Task: estimate the r2SCAN result for the Co-Pt compound Co13Pt3 [#38].
Answer: density 11.96 g/cm³, energy above competing phases 72 meV/atom, cohesive energy 4.92 eV/atom and states at Fermi level 0.77 per eV per atom

Q: What does r2SCAN give for Ti2Be17 [R-3m]?
A: The density is 2.48 g/cm³, the energy above competing phases is -36 meV/atom, the cohesive energy is 4.10 eV/atom and the states at Fermi level is 0.19 per eV per atom.
Experiment gives it a density of 2.46 g/cm³ (rhombohedral, X-ray density).

Task: estimate the r2SCAN+rVV10 result for indium aluminum antimonide (In2AlSb3) [#119].
Answer: density 5.26 g/cm³, energy above competing phases 8 meV/atom and cohesive energy 3.11 eV/atom

Q: What does r2SCAN give for the Ta-Nb-Ru compound Ta4Nb4Ru [#139]?
A: The density is 12.70 g/cm³, the energy above competing phases is -6 meV/atom, the cohesive energy is 7.26 eV/atom and the states at Fermi level is 1.00 per eV per atom.

Task: estimate the r2SCAN result for cesium sodium zinc oxide (CsNaZn3O4) [#8].
Answer: density 5.41 g/cm³, energy above competing phases 20 meV/atom and cohesive energy 3.49 eV/atom

Task: estimate the r2SCAN result for scandium oxide (Sc2O3) [#167].
Answer: density 3.92 g/cm³, energy above competing phases 37 meV/atom and cohesive energy 7.14 eV/atom
Experimentally, Sc2O3 (Ia-3) has a density of 3.9 g/cm³ and a cohesive energy of 7.03 eV per atom (with the zero-point motion left in, extrapolated to 0 K, from enthalpies of formation and atomisation).

Q: What does r2SCAN give for wurtzite AlN?
A: The density is 3.27 g/cm³, the energy above competing phases is -1623 meV/atom and the cohesive energy is 5.82 eV/atom.
When it is measured, the density is 3.23 g/cm³ (typical polycrystalline ceramic) and the cohesive energy is 5.76 eV per atom (heats of formation).

Task: estimate the r2SCAN+rVV10 result for Pd4SnSi [Pnma].
Answer: density 10.24 g/cm³, energy above competing phases 10 meV/atom, cohesive energy 4.99 eV/atom and states at Fermi level 0.19 per eV per atom

Task: estimate the r2SCAN result for gallium hafnium nitride (GaHf3N2) [#187].
Answer: density 12.43 g/cm³, energy above competing phases 89 meV/atom, cohesive energy 6.64 eV/atom and states at Fermi level 0.42 per eV per atom

Task: estimate the r2SCAN result for the Mn-Co-Al compound Mn2Co3Al [#164].
Answer: density 7.63 g/cm³, energy above competing phases 38 meV/atom, cohesive energy 4.31 eV/atom and states at Fermi level 0.82 per eV per atom

Task: estimate the r2SCAN result for ZrPdSn [F-43m].
Answer: density 8.17 g/cm³, energy above competing phases -165 meV/atom and cohesive energy 5.19 eV/atom
In experiments on it, the density is 8.32 g/cm³ (AgAsMg type, powder, X-ray density).

Task: estimate the r2SCAN result for Y3AlO6 [Cmc21].
Answer: density 4.96 g/cm³, energy above competing phases 15 meV/atom and cohesive energy 7.04 eV/atom